Hg2CuTi-type Mn2CoGe: theory against experiment

Net moment. Calculations give 1.989 μB/atom with r²SCAN+rVV10, 0.749 μB/atom with DFT (LDA), 0.75 μB/atom with WC, 1.78 μB/atom with DFT-r2SCAN, 0.749 μB/atom with optB86b-vdW, 0.746 μB/atom with vdW-DF-cx, 0.75 μB/atom with LDA (VWN) and 0.75 μB/atom with DFT-PBE. Measurements give 0.7475 μB (saturation moment per atom, polycrystal, 5 K, SQUID).